We ran r²SCAN on Fe2PuSi2 in I4/mmm (remark: not the ground state; doubtful: it relaxed to a cell whose proportions differ from the given one's by over 8%) and found that its net magnetic moment is 1.00 μB/atom.
When CuNa6S4 in P6_3mc is calculated with PET-OMat-S (machine-learned potential), the lowest optical phonon at the zone centre (negative if imaginary) is 61.02 cm⁻¹.
When Hg3SnPb2As3Sb3 in Cm is calculated with r²SCAN, the density is 7.297 g/cm³, the mean distance to the nearest neighbour is 2.699 Å, the lattice constant a is 7.821 Å, the lattice constant b is 13.59 Å, the lattice constant c is 7.845 Å and the β of the conventional cell is 109.6 °.
We ran r2SCAN+rVV10 on Nb4Rh4As3P in Pm and found that its density of states within about 0.4 eV of the Fermi level is 0.593 states/eV per atom.
We ran PBEsol on Au2CoNiSn8 in Fmmm and found that its density of states within about 0.4 eV of the Fermi level is 0.487 states/eV per atom.
When BaCoO2 in P4/nmm is calculated with r²SCAN (remark: not the ground state), the density is 6.378 g/cm³, the mean distance to the nearest neighbour is 2.155 Å, the lattice constant a is 3.914 Å, the lattice constant c is 7.758 Å and the mean distance from the Co site to its 5 nearest neighbours is 2.057 Å.
We ran PET-OMat-S (machine-learned potential) on In4Al2N3P3 in P3m1 and found that its volume is 19.0 Å³/atom.
Measurements on Cu2GeHgS4 (Pmn21) find a band gap of 1.6 eV (high-temperature orthorhombic). We ran TPSSh on wurtzite-stannite Cu2GeHgS4 in Pmn2_1 and found that its theoretical band gap is 0.93 eV.
We ran PBEsol+U+SOC on O4WY in Cmmm and found that its density of states within about 0.2 eV of the Fermi level is 0.440 states/eV per atom.
When hafnon (HfO4Si) (under uniaxial strain of +1% in the [001] direction) is calculated with AM05, the theoretical smallest direct gap is 5.768 eV.
When InAlS2Se in Cmc21 (+3% biaxial strain in the (010) plane) is calculated with HSE06+D3, the theoretical band gap is 2.25 eV.
Measurements on SnO (P4/nmm) find a smallest direct gap of 2.27 eV. We ran HISS on alpha-SnO in P4/nmm and found that its theoretical smallest direct gap is 2.966 eV.
In the lab, Al2Ru (Fddd) shows a band gap of 0.3 eV (polycrystal, 95% dense, Arrhenius fit of resistivity above 500 K). When Al2Ru in P4/mmm is calculated with MN12-SX, the theoretical band gap is 0.00 eV.
We ran r²SCAN on TaAu2 in P6/mmm and found that its bulk modulus is 207 GPa.
We ran WC on O9PbSn4 in C2 and found that its mean electron effective mass is 1.56 m_e.
We ran HSE06 on La2SiZn in P4/mmm and found that its mean Fermi velocity is 4.129 10⁵ m/s.
We ran PBEsol on Ga2SeTe2 in Imm2 (under uniaxial strain of +1.5% in the [100] direction) (remark: doubtful) and found that its mean electron effective mass is 0.11 m_e.
When Al3Fe2Ga in C2 (cell parameters taken from Ru2Al3Ga) is calculated with r²SCAN, the mean distance to the nearest neighbour is 2.558 Å and the mean distance from the Fe site to its 10 nearest neighbours is 2.640 Å.
When Pt3Ta4Ti in Cmmm is calculated with LAK, the density of states within about 0.2 eV of the Fermi level is 0.585 states/eV per atom.
We ran PBEsol on Sc3Zn in Pm-3m and found that its density of states within about 0.2 eV of the Fermi level is 1.473 states/eV per atom, its mean Fermi velocity is 1.743 10⁵ m/s, its shear modulus (Hill average) is 37.41 GPa, its Young's modulus (Hill average) is 93.95 GPa, its elastic constant C11 is 103.6 GPa and its elastic constant C12 is 44.29 GPa.
When C3Hf3MoN in Amm2 is calculated with PBEsol, the volume is 11.5 Å³/atom.
We ran rVV10 on AgBr12Sb2 in P-1 (-1.2% biaxial strain parallel to (001)) and found that its density of states within about 0.4 eV of the Fermi level is 0.674 states/eV per atom, its energy relative to the unstrained cell is 0.759 meV/atom and its mean in-plane stress, positive in tension is -0.280 GPa.
We ran PET-OMat-S (machine-learned potential) on B2Ni3 in P4/mbm (pressurized to 6 GPa) and found that its volume is 8.3 Å³/atom.
When BiBr6CaCs in P-31c is calculated with PBEsol, the mean electron effective mass is 2.17 m_e.
When Al5As4Sb in I-4 is calculated with LDA, the theoretical smallest direct gap is 1.598 eV.
We ran vdW-DF-cx on CdHfMgZn in Cm (remark: doubtful: it includes the strain energy of another functional's geometry) and found that its energy relative to the Pmmm order is -11.31 meV/atom.
When GePd2Si in Pmc2_1 (cell parameters taken from Ni2GeSi) is calculated with PBEsol, the density of states within about 0.2 eV of the Fermi level is 0.215 states/eV per atom.
When GeSbTe3 in R-3 is calculated with r2SCAN+D3(BJ), the volume is 32.5 Å³/atom.
When CdSSn in P3m1 is calculated with LDA, the formation energy is -0.27 eV/atom.
In experiments on Ga5PtU (P4/mmm), a = 4.341, c = 6.813 Å (HoGa5Co type). When Ga5PtU in P4/mmm is calculated with PBEsol (remark: not the ground state), the density is 10.47 g/cm³, the mean distance to the nearest neighbour is 2.662 Å, the lattice constant a is 4.293 Å, the lattice constant c is 6.730 Å and the mean distance from the Pt site to its 8 nearest neighbours is 2.564 Å.
When NiPtRu4 in Cm (Cm configuration, 38% heteroatomic pairs) is calculated with optPBE-vdW, the density of states within about 0.4 eV of the Fermi level is 1.216 states/eV per atom.
We ran r²SCAN on Al5Cu3 in C2/m (pressurized to 16 GPa) and found that its longest distance from Cu to its first shell of neighbours is 2.687 Å and its change in volume is -10.43 %.